DFT results

## calcium iodide (CaI2), freestanding sheet, with the lattice vectors of PbI2
vdW-DF-cx results
calculated smallest direct gap: 4.550 eV

## nickel phosphorus trisulfide (NiPS3) (#12), (001) in-plane biaxial strain of +1%, no out-of-plane cell relaxation
DFT-HSE06 results
calculated smallest direct gap: 2.986 eV
largest spin moment on one atom: 1.509 μB
experimental value: unstrained NiPS3 (monoclinic layered honeycomb, C2/m): ordered moment = 1.05 μB (for Ni, quoted from earlier experiment); unstrained NiPS3 (monoclinic, C2/m): optical gap = 1.6 eV

## Cs2AgYCl6 (cesium silver yttrium chloride) (#225)
WC results
calculated smallest direct gap: 4.020 eV

## Cs4HgCdTe2 (R-3m), +1% biaxial strain in the (0001) plane
HSE06@PBE results
calculated smallest direct gap: 2.364 eV

## AsS2Tl (#166)
r²SCANh results
calculated smallest direct gap: 1.053 eV
experimental value: AsS2Tl (lorandite, P21/c): band gap = 1.8 eV

## HfPtSe4 (P2/m)
DFT-HSE06 results
remark: doubtful
calculated smallest direct gap: 1.195 eV

## ScAlN2 (C2/m)
PW91 results
calculated smallest direct gap: 1.261 eV

## ordered InTe0.5Se0.5 (#160)
HSE06@PBE results
calculated smallest direct gap: 0.555 eV